When tetragonal MnFe2Al3 (No. 123) is calculated with PBEsol+SOC, the D(E) averaged from about 0.4 eV below to about 0.4 eV above EF is 0.988 states/eV per atom, the maximum site-projected spin moment is 2.121 μB and the largest orbital moment magnitude on any atom is 0.043 μB.

We ran HSE06 on tetragonal MoSn2 (No. 140) and found that its lowest zone-center optical phonon frequency (negative if imaginary) is 106.9 cm-1.

We ran PET-OMat-S (machine-learned potential) on tetragonal Sc2Ag3 (No. 139) (under 10 GPa) and found that its lowest zone-center optical phonon frequency (negative if imaginary) is 102.8 cm-1.

When trigonal magnesium oxide (No. 156) ([1-100], [11-20] shear strain component = +1.2%) is calculated with PET-OMat-S (machine-learned potential), the energy relative to the unstrained structure is 0.284 meV atom⁻¹ and the shear stress τ is 0.612 GPa.

When tetragonal MgHg2Te3 (No. 119) (in the unit cell of CdHg2Te3) is calculated with r2SCAN, the average nearest-neighbor distance ⟨dNN⟩ is 2.834 Å and the average of the 4 shortest interatomic distances from the Mg site is 2.813 Å.

We ran PET-OMat-S (machine-learned potential) on tetragonal SrRu2As2 (No. 139) (remark: without LO-TO splitting) and found that its maximum zone-center phonon frequency (no LO-TO splitting) is 264 cm-1.

We ran rVV10 on Mg2In2S2Se3 (P-3m1) and found that its enthalpy of formation is -0.94 eV/atom.

We ran HSE06 on trigonal GeRu2O6 (No. 162) (in the unit cell of PbRu2O6) (remark: without LO-TO splitting) and found that its maximum zone-center phonon frequency (no LO-TO splitting) is 592 cm-1.

When trigonal GaAl2N2P (No. 156) (-2.25% strain applied along the [11-20] axis) is calculated with PBEsol, the room-temperature resistivity is 43.4 μΩ·cm.

We ran HSE12 on AgAlS2 (P3m1) (-0.8% biaxial strain in the (11-20) plane) and found that its computed bandgap is 3.20 eV. Measurements on unstrained AgAlS2 (I-42d) find a band gap of 3.13 eV (single crystal, room-temperature gap).

When triclinic ordered NbOI0.5Br1.5 (No. 1) is calculated with r2SCAN+D3(BJ)-ATM (remark: doubtful), the hole effective mass mh* harmonically averaged over directions is 5.131 m_0.

We ran RPA@PBEsol on LiCu2Ni (P4/mmm) (remark: doubtful: it includes the strain energy of another functional's geometry) and found that its enthalpy of mixing ΔH_mix from the Pm-3m end members LiCu3 and LiNi3 is 12.23 meV atom⁻¹.

We ran PBEsol on rhombohedral ordered Sc0.5In0.5N (No. 166) (under 2 GPa) and found that its unit cell dimension a is 3.236 Å, its lattice parameter c is 15.48 Å, its crystallographic density Dx is 6.663 g/cm^3, its average nearest-neighbor distance ⟨dNN⟩ is 2.252 Å, its minimum first-shell coordination distance d_min of N is 2.234 Å and its first-shell N bond distance (max.) is 2.309 Å.

We ran r2SCAN on orthorhombic strontium stannate (No. 74) ([001], [100] shear strain component = +4.5%) and found that its lowest zone-center optical phonon frequency (negative if imaginary) is 41.44 cm-1, its average electronic part of the relative permittivity is 3.975 and its zero-frequency electronic refractive index (directional average) is 1.994.

We ran SevenNet-0 (machine-learned potential) on monoclinic Ga3AlPN3 (No. 6) (+1.6% strain applied along the [100] axis) (remark: without LO-TO splitting) and found that its maximum zone-center phonon frequency (no LO-TO splitting) is 507 cm-1.

When orthorhombic WTaC2 (No. 25) is calculated with r2SCAN, the D(E) averaged from about 0.2 eV below to about 0.2 eV above EF is 0.604 states/eV per atom and the avg. Fermi velocity vF is 3.741 10⁵ m/s.

We ran r2SCAN+rVV10 on rhombohedral PtCo3Si4 (No. 146) (remark: doubtful: it includes the strain energy of another functional's geometry) and found that its enthalpy of formation is -0.43 eV/atom.

When FeCu3 (P4/mmm) is calculated with PBEsol, the bulk modulus B is 167 GPa.

We ran r2SCAN+D3(BJ) on tetragonal ScNbGa (No. 129) and found that its average volume per atom is 19.0 Å3/atom.

We ran DD-RSH-CAM on orthorhombic FrK3I4 (No. 65) and found that its computed min. direct gap is 6.311 eV.

We ran r2SCAN on orthorhombic ordered Sn0.125Ge0.25Si0.625 (No. 25) (-3.6% equibiaxial strain in (100)) (remark: without LO-TO splitting) and found that its maximum zone-center phonon frequency (no LO-TO splitting) is 504 cm-1.

We ran HSE06 on rhombohedral CaZrN2 (No. 166) and found that its computed bandgap is 1.42 eV.

We ran HSE06 on hexagonal ordered Si0.5Sn0.5 (No. 186) (+2% equibiaxial strain in (0001)) and found that its strain component in the direction normal to (0001) is -0.774 %.

We ran HISS+SOC on tetragonal lithium uranate (No. 139) and found that its computed bandgap is 4.28 eV.